PbBiO3 in #221; SevenNet-l3i5 (machine-learned potential); longitudinal wave velocity of the polycrystalline aggregate 4.257 km s⁻¹; isotropic aggregate VS 2.150 km s⁻¹; Debye temperature from elastic constants 280.9 K
rock-salt zirconium(III) nitride; SevenNet-0 (machine-learned potential); longitudinal wave velocity of the polycrystalline aggregate 7.493 km s⁻¹; isotropic aggregate VS 3.792 km s⁻¹; Debye temperature from elastic constants 548.4 K [lab value: Debye temperature 515 K (calorimetric, heat capacity)]
Ag3Hg in #221; MACE-MPA-0 (machine-learned potential); longitudinal wave velocity of the polycrystalline aggregate 2.964 km s⁻¹; isotropic aggregate VS 1.320 km s⁻¹; Debye temperature from elastic constants 166.2 K
PtAl in #166; PBEsol; longitudinal wave velocity of the polycrystalline aggregate 4.669 km s⁻¹; isotropic aggregate VS 2.219 km s⁻¹; Debye temperature from elastic constants 303.5 K
Ca3ZnO4 in #221; MACE-MPA-0+D3(BJ) (machine-learned potential); longitudinal wave velocity of the polycrystalline aggregate 7.484 km s⁻¹; isotropic aggregate VS 4.369 km s⁻¹; Debye temperature from elastic constants 616.6 K
ZnTe in F-43m; PET-MAD-S 1.6 (machine-learned potential); longitudinal wave velocity of the polycrystalline aggregate 3.768 km s⁻¹; isotropic aggregate VS 2.079 km s⁻¹; Debye temperature from elastic constants 225.7 K [lab value: longitudinal speed of sound 3.8 km/s (298 K), Debye temperature 225.3 K (from elastic constants, ultrasonic elastic constants at low temperature)]
face-centered cubic elemental ruthenium; GFN1-xTB (tight binding); longitudinal wave velocity of the polycrystalline aggregate 5.877 km s⁻¹; isotropic aggregate VS 3.527 km s⁻¹; Debye temperature from elastic constants 481.4 K [lab value: Ru (P63/mmc): transverse speed of sound 3668 m/s, or 3.668 km/s (polycrystal, 293 K); Ru (hcp, P63/mmc): longitudinal speed of sound 6530 m/s (293 K); Ru (hexagonal, P63/mmc): Debye temperature 600 K]
KRhIn in #216; SevenNet-0 (machine-learned potential); longitudinal wave velocity of the polycrystalline aggregate 3.494 km s⁻¹; isotropic aggregate VS 1.828 km s⁻¹; Debye temperature from elastic constants 204.2 K
B1 indium monoarsenide; MACE-MPA-0 (machine-learned potential); longitudinal wave velocity of the polycrystalline aggregate 3.834 km s⁻¹; isotropic aggregate VS 1.997 km s⁻¹; Debye temperature from elastic constants 232.6 K [lab value: InAs (F-43m): longitudinal speed of sound 4.2 km/s, transverse speed of sound 2.35 km/s, Debye temperature 249 K (bulk value)]
wurtzite SiGe in #186; r2SCAN; longitudinal wave velocity of the polycrystalline aggregate 6.611 km s⁻¹; isotropic aggregate VS 4.030 km s⁻¹; Debye temperature from elastic constants 477.4 K
Li4NiF7 in #216; SevenNet-0 (machine-learned potential); longitudinal wave velocity of the polycrystalline aggregate 4.988 km s⁻¹; isotropic aggregate VS 2.152 km s⁻¹; Debye temperature from elastic constants 311.1 K
CsRbHfCl6 in #216; SevenNet-l3i5 (machine-learned potential); longitudinal wave velocity of the polycrystalline aggregate 2.088 km s⁻¹; isotropic aggregate VS 1.063 km s⁻¹; Debye temperature from elastic constants 110.4 K
rock-salt stannous sulfide; SevenNet-0 (machine-learned potential); longitudinal wave velocity of the polycrystalline aggregate 3.933 km s⁻¹; isotropic aggregate VS 1.925 km s⁻¹; Debye temperature from elastic constants 220.1 K [lab value: SnS (Pnma): longitudinal speed of sound 3715 m/s (ultrasonic pulse echo), transverse speed of sound 1701 m/s (ultrasonic pulse echo); SnS (orthorhombic, Pnma): Debye temperature 270 K (80 K)]
Au4In5Ga3 in #215; MACE-MPA-0 (machine-learned potential); longitudinal wave velocity of the polycrystalline aggregate 2.844 km s⁻¹; isotropic aggregate VS 1.225 km s⁻¹; Debye temperature from elastic constants 144.5 K
LiIn3 in #221; PBEsol; longitudinal wave velocity of the polycrystalline aggregate 3.001 km s⁻¹; isotropic aggregate VS 1.429 km s⁻¹; Debye temperature from elastic constants 169.6 K
In3P2As in #31; GFN1-xTB (tight binding); longitudinal wave velocity of the polycrystalline aggregate 4.280 km s⁻¹; isotropic aggregate VS 2.059 km s⁻¹; Debye temperature from elastic constants 229.7 K
Mo3Pd in #221, lattice parameters set to Mo3Ni values; MACE-MPA-0 (machine-learned potential); longitudinal wave velocity of the polycrystalline aggregate 6.265 km s⁻¹; isotropic aggregate VS 2.583 km s⁻¹; Debye temperature from elastic constants 357.4 K
rock-salt scandium(III) nitride; SevenNet-l3i5 (machine-learned potential); longitudinal wave velocity of the polycrystalline aggregate 9.498 km s⁻¹; isotropic aggregate VS 5.726 km s⁻¹; Debye temperature from elastic constants 835.9 K [lab value: Debye temperature 721 K]
Ga4SbAs3 in #215, lattice parameters set to In4SbAs3 values; MACE-MPA-0 (machine-learned potential); longitudinal wave velocity of the polycrystalline aggregate 3.558 km s⁻¹; isotropic aggregate VS 2.428 km s⁻¹; Debye temperature from elastic constants 249.8 K
Mo3TlN in #221, lattice parameters set to Ti3TlN values; PET-OMat-S (machine-learned potential); longitudinal wave velocity of the polycrystalline aggregate 5.482 km s⁻¹; isotropic aggregate VS 2.946 km s⁻¹; Debye temperature from elastic constants 397.4 K
wolfram (W); GFN1-xTB (tight binding); longitudinal wave velocity of the polycrystalline aggregate 5.096 km s⁻¹; isotropic aggregate VS 2.749 km s⁻¹; Debye temperature from elastic constants 354.7 K [lab value: longitudinal speed of sound 5410 m/s, transverse speed of sound 2887 m/s (293 K, annealed), Debye temperature 400 K (compiled low-temperature limit)]
B2 CoFe in #221; EAM (force field); longitudinal wave velocity of the polycrystalline aggregate 5.771 km s⁻¹; isotropic aggregate VS 2.857 km s⁻¹; Debye temperature from elastic constants 424.5 K
RbTaF3 in #221, lattice parameters set to RbVF3 values; MACE-MPA-0 (machine-learned potential); longitudinal wave velocity of the polycrystalline aggregate 3.564 km s⁻¹; isotropic aggregate VS 2.123 km s⁻¹; Debye temperature from elastic constants 280.2 K
titanium(III) nitride (TiN); GFN1-xTB (tight binding); longitudinal wave velocity of the polycrystalline aggregate 8.157 km s⁻¹; isotropic aggregate VS 4.282 km s⁻¹; Debye temperature from elastic constants 681.1 K [lab value: longitudinal speed of sound 9.4 km/s (Brillouin scattering), transverse speed of sound 5.72 km/s (Brillouin scattering), Debye temperature 636 K (rock-salt (B1))]